With PBE, we obtain for Al2 Y1 (No. 227) (on the lattice of CaAl2) a density of states within about 0.2 eV of the Fermi level of 0.591 states/eV per atom.

With SevenNet-l3i5+D3(BJ) (machine-learned potential), we obtain for Pb2LaTaO6 (C2/m) a bulk modulus of 108 GPa.

With PBE0, we obtain for ZrCl4 (P2/c) a theoretical smallest direct gap of 5.653 eV.

With PBEsol, we obtain for Ge1 Si2 W5 (No. 46) a longest distance from W to its first shell of neighbours of 3.250 Å.

With PBE, we obtain for Al2 In1 P3 (No. 25) (-3.6% biaxial strain in the (010) plane) a volume of 21.5 Å³ per atom.

Calculations on Ge1 Hf1 O4 (No. 115) with revPBE yield an electron effective mass of 0.26 electron masses.

With PBEsol, we obtain for Hf1 O4 V1 (No. 65) (+1.6% uniaxial strain along [100]) a longest distance from O to its first shell of neighbours of 2.088 Å and a mean transverse strain of -0.320 %.

With MACE-MPA-0+D3(BJ) (machine-learned potential), we obtain for K1 La1 O6 Sn2 (No. 123) (+4.5% shear strain between [110] and [001]) an energy relative to the unstrained cell of 6.413 meV/atom and a shear stress of 3.377 GPa.

When ZrO2 (P42/nmc) is measured, the static permittivity is 26 (tetragonal, ceramic, 298 K, at 100 kHz). With PBE, we obtain for ZrO2 (P42/nmc) a static dielectric constant of 92.2.

Calculations on Pt1 Te4 Ti1 (No. 10) with r²SCAN yield a magnetic moment of 0.05 μB per atom.

When LaAs (Fm-3m) is measured, the volume is 28.72 Å³/atom (diffraction). With revPBE, we obtain for rock-salt LaAs (Fm-3m) a volume of 30.6 Å³ per atom.

With PBEsol, we obtain for As4 Ge1 Sn2 (No. 11) a volume of 29.6 Å³ per atom.

Calculations on Fe2Co3Ni3 (P-4m2) (+3% shear strain between [110] and [001]) with MEAM (force field) yield an energy relative to the unstrained cell of 3.172 meV/atom and a shear stress of 3.002 GPa.

With PBE+D3(BJ), we obtain for Al2 Ga1 In9 Se9 Te3 (No. 157) (-1% biaxial strain in the (0001) plane) a strain normal to the (0001) plane of 0.564 %.

With HSE06@PBE, we obtain for Hf1 O8 Sn1 Zr2 (No. 38) (+6.75% shear strain between [001] and [100]) a theoretical smallest direct gap of 4.788 eV.

Calculations on In5Bi3 (I4/mcm) with LDA yield a volume of 27.0 Å³ per atom.

Calculations on As3 Ga2 In1 (No. 20) with HSE06@PBE yield a theoretical band gap of 0.80 eV.

With PBE, we obtain for Ag3 Bi2 Co3 In2 (No. 25) a density of states within about 0.2 eV of the Fermi level of 0.502 states/eV per atom, a spin polarisation near the Fermi level of -33.70 % and a largest spin moment on one atom of 1.252 μB.

With r²SCAN, we obtain for RuAgCu (P3m1) (remark: doubtful) a mean Fermi velocity of 3.969 10⁵ m/s.

With r²SCAN, we obtain for an ultrathin sheet of ordered Hf$_{0.6}$Zr$_{0.4}$S$_2$ (+0.5% uniaxial strain along a shortest lattice vector) a transverse strain in the plane of -0.093 %.

Calculations on TaNbMo4 (F-43m) with SevenNet-0 (machine-learned potential) yield a bulk modulus of 203 GPa.

With EAM (force field), we obtain for Co2 Fe1 (No. 139) a volume of 11.3 Å³ per atom.

With r²SCAN, we obtain for Pd1 Ru3 (No. 221) (remark: without LO-TO splitting) a highest zone-center phonon of 211 cm⁻¹.

Calculations on F6 Fe1 Li1 Tl2 (No. 164) with SevenNet-0 (machine-learned potential) yield a shear modulus (Hill average) of 5.25 GPa, a Young's modulus (Hill average) of 14.78 GPa, an elastic constant C11 of 39.26 GPa, an elastic constant C12 of 23.85 GPa, an elastic constant C13 of 11.08 GPa and an elastic constant C33 of 70.83 GPa.